Calculated properties

With PET-MAD-S 1.6 (machine-learned potential), we obtain for CuMo₇ in #123 a cell volume per atom of 15 Å³ per atom.

Calculations on RuAl₃ in #194 with HSE03 yield a cell volume per atom of 15 Å³ per atom.

Calculations on Hf₃SSe₂Te₃ in #156 ((0001) biaxial strain, ε = +1.6%) with r2SCAN+rVV10 yield a cell volume per atom of 28 Å³ per atom.

Calculations on Pb₆SnSTe₆ in #160 with PBEsol yield a cell volume per atom of 32 Å³ per atom.

Calculations on Pd9AgBi2 in P4/mmm (at 6 GPa) with HSE06 yield a cell volume per atom of 16 Å³ per atom.

Calculations on Cu₇Pb in #225 with PBEsol yield a cell volume per atom of 13 Å³ per atom.

Calculations on ordered Zr₀.₅Ti₀.₅PdSi in #160 ((112̄0) biaxial strain, ε = +2.4%) with r2SCAN yield a cell volume per atom of 18 Å³ per atom.

Calculations on CsCN in Cc (at 0.5 GPa) with PBEsol yield a cell volume per atom of 29 Å³ per atom.

Calculations on CoB in #62 with PET-OMat-S (machine-learned potential) yield a cell volume per atom of 8 Å³ per atom. When CoB (Pnma) is measured, the volume is 7.86 Å³/atom (diffraction).

With PET-OMat-S (machine-learned potential), we obtain for ordered Ti₁.₅Zr₀.₅BiP in #156 (P3m1 atomic arrangement with 27% mixed pairs) a cell volume per atom of 20 Å³ per atom.

With PBEsol, we obtain for CdSe in #136 a cell volume per atom of 29 Å³ per atom. Experimentally, CdSe (P63mc) has a volume of 28.05 Å³/atom (diffraction).

With MACE-MPA-0 (machine-learned potential), we obtain for Li₆PO₅I in #216 ((001) biaxial strain, ε = +2%) a cell volume per atom of 12 Å³ per atom.

Calculations on Co₂Pt₃Ni₂ in #107 with EAM (force field) yield a cell volume per atom of 13 Å³ per atom.

With PBEsol, we obtain for Fe₂PdNi₅ in #55 ((001) biaxial strain, ε = -0.5%) a cell volume per atom of 11 Å³ per atom.

With r2SCAN, we obtain for Mo₃V₂ in #123 a cell volume per atom of 15 Å³ per atom.

Calculations on Hf₂Al₂C in #166 with PET-MAD-S 1.6 (machine-learned potential) yield a cell volume per atom of 18 Å³ per atom.